At the r2SCAN level, LaYH6O6 in P-6 shows an atomic volume of 9.3 A^3/atom. At the PBEsol level, ordered Mg0.5Zn0.5Te in P3m1 (+2.4% equibiaxial strain in (0001)) shows an atomic volume of 31.5 A^3/atom. At the PBE level, rock-salt bismuth monoselenide (at 1 gigapascals) shows an atomic volume of 28.7 A^3/atom. When BiSe (Fm-3m) at ambient pressure is measured, the volume is 26.87 Å³/atom (diffraction). According to r2SCAN+rVV10, SrZnF4 in Cmc21 has an atomic volume of 13.4 A^3/atom. As measured, SrZnF4 (I41/a) has a volume of 14.42 Å³/atom (diffraction). According to EAM (force field), Ni3 Pd1 in Cmmm has an atomic volume of 12.1 A^3/atom. At the PET-OMat-S (machine-learned potential) level, Li2PdP2O7 in Imma shows an atomic volume of 13.0 A^3/atom. As measured, Li2PdP2O7 (Imma) has a volume of 11.42 Å³/atom (diffraction). At the optB88-vdW level, ordered WSe1.5Te0.5 in P3m1 (-1% strain applied along the [11-20] axis) shows an atomic volume of 22.7 A^3/atom. According to PET-MAD-S 1.6 (machine-learned potential), C2 Cu1 O6 Sb1 in R-3 (at 1.5 gigapascals) has an atomic volume of 11.0 A^3/atom. According to PET-OMat-S (machine-learned potential), Mo1 Nb1 Si8 Ti2 in Pmm2 has an atomic volume of 14.5 A^3/atom. According to PBE, Al1 Ba2 O6 V1 in P4/mmm has an atomic volume of 12.5 A^3/atom. At the PBEsol level, Cl3 I3 Rb2 Se1 in R3m shows an atomic volume of 35.1 A^3/atom. According to PBEsol, C15 HfZn2 in Fd-3m has an atomic volume of 15.8 A^3/atom. When it is measured, the volume is 16.34 Å³/atom (diffraction).